Computed values

formula; symmetry; system; theory; remark; result; expt.
HfZr3O8; Immm; (001) surface, 6.9 Å film; HSE; -; electron affinity 3.17 eV; -
CuAl4(010) surface; Immm, #71; 7.7 Å thick film; EAM (force field); -; surface energy 1.09 J/m2; -
VGe2Sb; R3m; (11-20) surface, 5.4 Å film; GGA-PBEsol; -; density of states within about 0.2 eV of the Fermi level 0.496 states/eV per atom; -
ScLuO3(001) surface; C2/m, #12; 17.6 Å thick film; GGA-PBE; -; electron affinity 2.28 eV; -
cobalt monoaluminide (CoAl); C2/m, #12; neutral cobalt antisite on the aluminum site, 36-atom simulation cell; GGA-PBEsol; -; "mean outward shift of the defect site's first shell of neighbours -0.026 Å; largest shift of a host atom 0.047 Å"; -
InGaAl2PAs3; Amm2; -; PBE+D3; -; volume 24.2 Å³/atom; -
LiSbS2; C2/c, #15; -; TPSS; doubtful: it includes the strain energy of another functional's geometry; formation energy -0.72 eV/atom; -
rhombohedral graphite (carbon); -; two-dimensional structure, 4-layer-thick film; rVV10; -; cleavage energy 0.47 J/m2; -
SrPbRu2O6; I-42m, #121; -; RPBE; -; net magnetic moment 0.30 μB/atom; -
TaAl; P-6m2, #187; -; r²SCAN; -; "density of states within about 0.2 eV of the Fermi level 0.442 states/eV per atom; mean Fermi velocity 6.148 10⁵ m/s"; -
β-bismuth(I) iodide; -; tin substituting for bismuth (3-fold site), 1 out of 12; rev-vdW-DF2; -; substitution energy 0.63 eV; -
CdInAlO4; Imma, #74; copper substituting for cadmium, 1 out of 4; GGA-PBE; -; "lattice constant a 6.012 Å; lattice constant b 6.460 Å; lattice constant c 8.945 Å; mean distance from the doped site to its 4 nearest neighbours 2.161 Å; change in volume per atom -1.316 %"; -
La2Ni2In(100) surface; P4/mbm, #127; 3.8 Å thick film; GGA-PBEsol; -; surface energy 1.09 J/m2; -
alpha-elemental gallium(010) surface; -; 11.5 Å thick film; GGA-PBEsol; -; theoretical band gap 0.00 eV; bulk Ga (Cmce): band gap = 0 eV (a metal, no gap)
Pb6S5Se; C2/m; (100) surface, 18.9 Å film; GGA-PBE; -; electron affinity 4.07 eV; -
AlZr(11-20) surface; P-6m2, #187; 10.8 Å thick film; EAM (force field); -; surface energy 1.32 J/m2; -
SnSi2Ge3; Pmn2_1, #31; -; GGA-PBEsol; doubtful: it includes the strain energy of another functional's geometry; formation energy 0.05 eV/atom; -
Be3LaYAs4; P-6m2, #187; -; MACE-MPA-0 (machine-learned potential); doubtful: the cell and its end members may not have kept one structure; energy of mixing from Be3La2As4 and Be3Y2As4 in the P-6m2 structure 4.324 meV/atom; -
HfSnSi2O8; Cmm2, #35; neutral interstitial hydrogen, relative to the pure elements, supercell of 24 atoms; GGA-PBE; -; formation energy 1.57 eV; -
beta-lithium aluminide(110) surface; Fd-3m, #227; 4.5 Å thick film; r²SCAN+D3(BJ); doubtful: it includes the strain energy of another functional's geometry; surface energy 0.89 J/m2; -
Hf3Ti2SiC6; P31m, #157; -; r²SCAN; doubtful: it includes the strain energy of another functional's geometry; formation energy -0.55 eV/atom; -
Hf2ZrSi3N8; P1, #1; -; GGA-PBEsol; -; mean electron effective mass 1.02 m_e; -
Zr3C2; R-3c; -; PET-OMAD-S (machine-learned potential); -; "shear modulus (Hill average) 80.44 GPa; Young's modulus (Hill average) 207.2 GPa; elastic constant C11 266.9 GPa; elastic constant C12 128.0 GPa; elastic constant C13 93.42 GPa; elastic constant C33 300.4 GPa"; -
ordered NiGe0.5Si0.5; P2_1/m, #11; -; r²SCAN; doubtful: it includes the strain energy of another functional's geometry; formation energy -0.36 eV/atom; -
CaMn2P2; P-3m1; (11-20) surface, 5.6 Å film; PET-OMat-S (machine-learned potential); -; surface energy 1.12 J/m2; -
plumbous bromide (PbBr2); P6_3mc, #186; two-dimensional structure, 2-layer-thick film; HSE03; -; theoretical smallest direct gap 3.415 eV; bulk PbBr2 (Pnma): band gap = 4.1 eV (8 K, two-photon excitation spectroscopy)
Si2CGe(11-20) surface; R3m, #160; 6.8 Å thick film; GGA-PBE; -; surface energy 0.53 J/m2; -
elemental tin (Sn); Fm-3m, #225; (110) slab, 6.8 Å thick film; BLYP; doubtful: it includes the strain energy of another functional's geometry; surface energy 0.01 J/m2; Sn (I41/amd): mean surface energy = 0.673 J/m² (at melting point, in vacuum, zero creep)
TiMoSi2; Pmn21; (100) surface, 4.0 Å film; GGA-PBE; -; "mean distance to the nearest neighbour 2.513 Å; distance between the film's outermost nuclei 2.302 Å; shortest distance between two atoms 2.507 Å"; -
ordered W0.5Mo0.5Si2(100) surface; C2/m, #12; 12.2 Å thick film; RPBE; -; density of states within about 0.2 eV of the Fermi level 0.455 states/eV per atom; -
SrAl2Si2(11-20) surface; P-3m1, #164; 8.4 Å thick film; MACE-MPA-0 (machine-learned potential); -; surface energy 0.87 J/m2; -
Hf2MnCo(110) surface; P4/mmm, #123; 4.4 Å thick film; GGA-PBEsol; doubtful; "mean distance to the nearest neighbour 2.476 Å; distance between the film's outermost nuclei 2.293 Å; shortest distance between two atoms 2.475 Å"; -